Calculated properties

Formula; Space group; System; Theory; Computed widest gap near the Fermi level [eV]; Computed gap between filled and empty levels [eV]; experimental value
Ti₃ZrO₈; Cmmm; -; mBJ; 2.798; 2.798; -
calcite-type InBO3; R-3c; N substituting for O, 1 in 24; DFT (r2SCAN); 2.021; 2.021; undoped InBO3 (R-3c): band gap = 5.4 eV (powder)